{"compound": "monoclinic Li4OPb2S5", "space_group": "Cm", "method": "DFT-HSE06", "theoretical smallest direct gap [eV]": 1.349, "hole mass (harmonic mean over directions) [m_e]": 1.205}
{"compound": "tetragonal Ba2CuFeO3S", "space_group": "P4/nmm", "system": "-3.6% biaxial strain in the (100) plane", "method": "DFT-r2SCAN", "volume [Å³/atom]": 16.0}
{"compound": "A15 PbV3", "method": "DFT-PBEsol", "volume [Å³/atom]": 15.2, "experiment": "volume = 15.04 Å³/atom (diffraction)"}
{"compound": "TbMn4Au", "space_group": "F-43m", "method": "PET-OMat-S (machine-learned potential)", "remark": "not the ground state", "lowest optical phonon at the zone centre (negative if imaginary) [cm⁻¹]": 91.64}
{"compound": "tetragonal GaHg2LiTe4", "space_group": "I-4", "method": "DFT-PBEsol", "bulk modulus [GPa]": 35}
{"compound": "SrCaPt6In4", "space_group": "P6/mmm", "method": "PBEsol+SOC", "remark": "doubtful", "density of states within about 0.4 eV of the Fermi level [states/eV per atom]": 0.303}
{"compound": "hexagonal AgAlTi", "space_group": "P63/mmc", "method": "EAM (force field)", "shear modulus (Hill average) [GPa]": 24.84, "Young's modulus (Hill average) [GPa]": 68.69, "elastic constant C11 [GPa]": 143.3, "elastic constant C12 [GPa]": 84.20, "elastic constant C13 [GPa]": 59.45, "elastic constant C33 [GPa]": 185.0}
{"compound": "trigonal N2PU2", "space_group": "P-3m1", "method": "DFT-HSE06", "theoretical band gap [eV]": 0.00}